Computed values

## AlBN₂ (P2₁/m, #11)
vdW-DF-C09 results
computed E_g: 0.00 eV

## BeZn₃Se₄ (P4̄3m, #215)
DD-r2SCANH results
computed E_g: 3.38 eV

## ordered Mg₀.₂₅Hg₀.₅Zn₀.₂₅Te (P3m1, #156)
r2SCAN0 results
computed E_g: 1.73 eV

## Li₄Sn₂S₅O (Cm, #8)
mBJ results
computed E_g: 1.81 eV

## WNi4Al (F-43m)
HSE06 hybrid DFT results
computed E_g: 0.00 eV

## SiSSe (P2₁/c, #14), under uniaxial strain of +2% in the [001] direction
HSE06+D3 results
computed E_g: 3.83 eV

## D024 TiPt₃ (P6₃/mmc, #194), +1.5% (101̄0) biaxial strain, out-of-plane dimension fixed
mBEEF results
computed E_g: 0.00 eV

## TiNbGaC (P6̄m2, #187)
HSEsol results
computed E_g: 0.00 eV

## C₁₂H₁₀Cl₂HgN₂O₄ (P1̄, #2), -3% (001) biaxial strain
HSE06+D3 results
computed E_g: 3.70 eV

## Zn7HgSe7Te (P3m1)
revPBE0 results
computed E_g: 1.87 eV

## La₂Co₃RuGe₄ (P4̄m2, #115)
DFT (PBEsol) results
computed E_g: 0.00 eV

## C₁₂H₁₂Br₂Cl₂CuN₂ (P1̄, #2), +3% (001) biaxial strain, out-of-plane dimension fixed
PBEsol+DMFT results
computed E_g: 0.00 eV

## Ti₂MnFeIr₂Al₂ (P4̄m2, #115)
PBEsol+SOC results
computed E_g: 0.00 eV

## Cs₂CdPb (Cmcm, #63)
r2SCAN meta-GGA results
computed E_g: 0.44 eV

## RuGe (Pnma, #62)
HSE06 hybrid DFT results
computed E_g: 0.00 eV
experiment: RuGe (B20 cubic, P213): band gap = 0.15 eV (ceramic, electrical resistivity)

## Bi₃SbTe₃ (P2₁/m, #11), with the lattice vectors of Bi₃SbSe₃
WC results
remark: doubtful: the gap is so narrow that the bands may be crossed or inverted
computed E_g: 0.09 eV

## ordered CdSe₀.₅Te₀.₅ (P4̄m2, #115), under uniaxial strain of +2% in the [100] direction
r2SCAN meta-GGA results
computed E_g: 0.88 eV

## GeCO₄ (I4̄, #82)
r2SCAN meta-GGA results
computed E_g: 5.34 eV

## LaFeSi (P4/nmm, #129), +3% (100) biaxial strain, out-of-plane dimension fixed
optB88-vdW results
computed E_g: 0.00 eV

## Ba₃MnSb₂O₆ (P3̄m1, #164), at a pressure of 6 GPa
HSE06 hybrid DFT results
computed E_g: 0.00 eV

## Hf2Pt6B (Fm-3m)
GAM results
computed E_g: 0.00 eV

## ordered Mg₀.₄Cd₀.₄Zn₀.₂S (R3m, #160)
DFT (PBEsol) results
computed E_g: 0.90 eV

## cubic Laves phase UAl₂
DFT (PBEsol) results
computed E_g: 0.00 eV
experiment: band gap = 0 eV (a metal, no gap)

## GaB3N2As2 (Pmm2)
HSEsol results
computed E_g: 0.33 eV

## Fe₆CGe₂ (P6̄2m, #189)
AM05 results
computed E_g: 0.00 eV

## CeNiHg (P-62m)
SG4 results
computed E_g: 0.00 eV

## Mg2GaAl3O8 (R3m), +2.4% biaxial strain in the (10-10) plane
DD-RSH-CAM results
computed E_g: 6.94 eV

## CsRbPtCl4Br2 (I-4m2)
HSE06 hybrid DFT results
computed E_g: 2.89 eV

## ordered Ba₀.₅Ca₀.₅AuAs (P3̄m1, #164)
WC results
computed E_g: 0.00 eV

## Ni₄AgPdSn₈ (C2/m, #12)
TASK results
computed E_g: 0.00 eV

## In₂Ga₄Te₅Se (Cm, #8), -1.5% (010) biaxial strain
HSE06+D3 results
computed E_g: 1.49 eV

## IrTe₆Br₃ (R3̄c, #167), under uniaxial strain of +0.75% in the [0001] direction
HSE06@PBE results
computed E_g: 1.52 eV